First-principles data

We ran CHGNet 0.3.0+D3(BJ) (machine-learned potential) on CdI2-type magnesium iodide (+1.2% biaxial strain in the (0001) plane) and found that its lowest Γ-point phonon frequency excluding acoustic modes (imaginary reported as negative) is 44.84 cm⁻¹. In experiments on Ga0.5Al0.5N (alloy, P63mc), the electronic permittivity is 4.4 (film, in the basal plane, infrared ellipsometry). We ran PBEsol on trigonal ordered Ga0.5Al0.5N (P3m1, trigonal) (-1% biaxial strain in the (0001) plane) and found that its lowest Γ-point phonon frequency excluding acoustic modes (imaginary reported as negative) is 178.7 cm⁻¹, its mean clamped-ion dielectric constant is 5.090, its n_avg (long-wavelength limit, mean over directions) is 2.256 and its birefringence n∥ − n⊥ relative to the optic axis is 0.050. We ran r²SCAN on WS3 (Pm-3m) (+1.2% biaxial strain in the (111) plane) (remark: doubtful) and found that its lowest Γ-point phonon frequency excluding acoustic modes (imaginary reported as negative) is -76.91 cm⁻¹. When tetragonal KNi2Se2 (I4/mmm, tetragonal) is calculated with r²SCAN, the lowest Γ-point phonon frequency excluding acoustic modes (imaginary reported as negative) is -27.51 cm⁻¹. When rhombohedral ordered Sn0.5Ge0.25Si0.25 (R3m, rhombohedral) (at 0.5 GPa) is calculated with PBEsol, the lowest Γ-point phonon frequency excluding acoustic modes (imaginary reported as negative) is 44.68 cm⁻¹. When Lu2GaAlO6 (R3) is calculated with PBEsol, the lowest Γ-point phonon frequency excluding acoustic modes (imaginary reported as negative) is 129.5 cm⁻¹. We ran PET-OMat-S (machine-learned potential) on In2As3Al3N8 (Pm) and found that its lowest Γ-point phonon frequency excluding acoustic modes (imaginary reported as negative) is 39.58 cm⁻¹. We ran r²SCAN on MoSi2-type Hf2Cu (I4/mmm) (+0.8% biaxial strain in the (001) plane) and found that its lowest Γ-point phonon frequency excluding acoustic modes (imaginary reported as negative) is 124.2 cm⁻¹. We ran PBEsol on orthorhombic potassium trisulfide (K2S3) (Cmc2_1, orthorhombic) (-1.5% biaxial strain in the (001) plane) and found that its lowest Γ-point phonon frequency excluding acoustic modes (imaginary reported as negative) is 61.82 cm⁻¹. We ran PET-OMAD-S (machine-learned potential) on orthorhombic GePt3S4 (Pmmm, orthorhombic) and found that its lowest Γ-point phonon frequency excluding acoustic modes (imaginary reported as negative) is -100.7 cm⁻¹. We ran LDA on hexagonal indium monosulfide (InS) (P6_3/mmc, hexagonal) and found that its lowest Γ-point phonon frequency excluding acoustic modes (imaginary reported as negative) is 24.33 cm⁻¹. We ran Stillinger-Weber (force field) on Cd5Zn3Se8 (Cm) and found that its lowest Γ-point phonon frequency excluding acoustic modes (imaginary reported as negative) is 50.60 cm⁻¹.